aluminum nitride in Fm-3m, no. 225, +1.6% strain along the [111] axis, no transverse cell relaxation
functional: r2SCAN
calculated VBM–CBM gap: 5.27 eV
experimental value: unstrained AlN (hexagonal): band gap 6.2 eV (300 K, direct)

Mn2CuMoO6 in R3, no. 146
functional: r2SCAN-L
total magnetic moment per atom: 0.70 μ_B/atom

Ti4Cr4C3N in I4mm
functional: r2SCAN
volume per atom: 10.7 Å3/atom

L21 MnRh2Al
functional: r2SCAN
remark: without LO-TO splitting
maximum zone-center phonon frequency (no LO-TO splitting): 298 1/cm

B2NP in P-4m2, no. 115, +2.4% isotropic strain within the (001) plane
functional: LAK
conduction-band effective mass: 0.37 m0

Pt2S3Se in Pm, no. 6, cell parameters taken from Sn2S3Se
functional: rVV10
lowest optical phonon frequency at Γ (imaginary shown as negative): 92.12 1/cm

PbGe2SSe2 in P-3m1, no. 164
functional: LAK
remark: doubtful: it includes the strain energy of another functional's geometry
ΔE_f: -0.19 eV/atom

Ba2SrSnO in P4/mmm, no. 123
functional: PBEsol
elastic-constant Debye temperature T_D: 246.6 K

Cu7Si in Fm-3m, no. 225
functional: MACE-MPA-0 (machine-learned potential)
lowest optical phonon frequency at Γ (imaginary shown as negative): 86.21 1/cm

ZrFe5 in F-43m, no. 216, at a pressure of 5 GPa
functional: optB88-vdW
density of states N(E) averaged over approximately E_F ± 0.2 eV: 0.992 states/eV per atom
degree of spin polarisation around E_F: -28.75 %
maximum local spin moment: 2.764 Bohr magnetons

Ca3PIBr2 in P4/mmm, no. 123
functional: optB88-vdW
conduction-band effective mass: 0.37 m0

delafossite cuprous aluminate in R-3m, no. 166
functional: PBEsol
lowest optical phonon frequency at Γ (imaginary shown as negative): 154.2 1/cm
average high-frequency dielectric constant: 5.738
long-wavelength index of refraction (isotropic average): 2.395
Δn (n_e − n_o): -0.361
experimental value: electronic permittivity 5.1 (single crystal, in the basal plane, fit to refractive-index dispersion from interference fringes)

Ti3MoAl4 in C2, no. 5
functional: r2SCAN
mass per unit volume: 4.570 g/cm^3
mean distance to the closest neighbouring atom: 2.674 Å
a: 9.319 Å
lattice constant b: 4.975 Å
c: 5.651 Å
interaxial angle β in the conventional cell: 105.4 deg

SO2 in P212121, +1.5% shear strain between [001] and [010]
functional: HSE06+BSE
ground-state direct-exciton binding energy: 3.619 eV
lowest bright exciton energy: 3.304 eV

WHfS3Se in P3m1, no. 156
functional: r2SCAN+rVV10+SOC
density of states N(E) averaged over approximately E_F ± 0.2 eV: 0.245 states/eV per atom

MgTe in F-43m, -3.6% uniaxial strain along [001]
functional: r2SCAN
volume per atom: 33.5 Å3/atom
experimental value: unstrained MgTe (P63mc): volume 32.42 Å³/atom (diffraction)

Ru2PtNi in Cmmm, no. 65, +2.4% biaxial strain parallel to (100), zero out-of-plane strain
functional: PBEsol
electrical resistivity at 300 K: 18.1 uOhm cm

Ca2GeS3 in P-3m1
functional: PBEsol
elastic stiffness coefficient c13: 45.02 GPa
elastic stiffness coefficient c33: 109.3 GPa
elastic stiffness coefficient c44: 54.83 GPa
polycrystalline Poisson's ratio ν (Hill average): 0.234
polycrystalline longitudinal elastic wave velocity v_l: 6.138 km/s
speed of sound (shear waves, polycrystal): 3.617 km/s

MnCo2Sn3 in Cmmm, -1% biaxial strain in the (100) plane
functional: r2SCAN
remark: without LO-TO splitting
maximum zone-center phonon frequency (no LO-TO splitting): 263 1/cm

MnSnF6 in R-3, no. 148
functional: r2SCAN
remark: not the ground state
ΔE_f: -2.82 eV/atom

AsTe in I4/mmm, no. 139
functional: LDA
volume per atom: 26.3 Å3/atom

Ti2Cu in P2_1/m, no. 11
functional: r2SCAN
average of the 14 shortest interatomic distances from the Ti site: 2.932 Å

PtZnAgSb in F-43m, no. 216
functional: HSE06
density of states N(E) averaged over approximately E_F ± 0.2 eV: 0.380 states/eV per atom
Fermi velocity averaged over the Fermi surface: 6.926 10⁵ m/s

Mg4HfGeO8 in F-43m, no. 216
functional: PBEsol
K_0: 155 GPa

ZrSi5N8 in R-3m, no. 166
functional: LDA
ΔE_f: -1.27 eV/atom

L10 NiFe in P4/mmm, no. 123, +1% isotropic strain within the (110) plane
functional: LDA
total magnetic moment per atom: 1.61 μ_B/atom
experimental value: unstrained Fe0.5Ni0.5 (alloy, Fm-3m): saturation moment per atom 1.65 μB (magnetisation)

Sr2Y in R-3m, no. 166
functional: r2SCAN+SOC
density of states N(E) averaged over approximately E_F ± 0.2 eV: 2.077 states/eV per atom
Fermi velocity averaged over the Fermi surface: 1.782 10⁵ m/s

RbBaBO3 in C2/m, no. 12
functional: DD-r2SCANH+SOC
calculated VBM–CBM gap: 6.60 eV

KAuICl in R3m, no. 160
functional: optPBE-vdW
remark: doubtful: it relaxed to a cell whose proportions differ from the given one's by over 8%
lowest optical phonon frequency at Γ (imaginary shown as negative): 48.05 1/cm

NbVC in I-42d, no. 122
functional: PET-MAD-S 1.6 (machine-learned potential)
lowest optical phonon frequency at Γ (imaginary shown as negative): 95.31 1/cm

PdSn2 in Fm-3m, no. 225, uniaxial strain ∥ [001]: +3%
functional: PBEsol
remark: doubtful
strain energy: 3.354 meV per atom

TaMoNiPt in Pmmm, no. 47
functional: r2SCAN+rVV10
calculated VBM–CBM gap: 0.00 eV